Calculated properties

double perovskite barium zinc tungstate, on the lattice of Sr2ZnWO6; PBE0@PBE; computed lowest direct bandgap: 5.703 eV
Ag$_2$GeS$_3$ (space group Cmc2$_1$), +0.8% biaxial strain in the (100) plane; HSE06; computed lowest direct bandgap: 1.898 eV; E$_{strained}$ − E$_{unstrained}$: 0.669 meV/atom; ⟨σ$_∥$⟩ (tension positive): 0.632 GPa; vs expt.: unstrained Ag2GeS3 (Cmc21): smallest direct gap 2.13 eV (powder, UV-vis diffuse reflectance)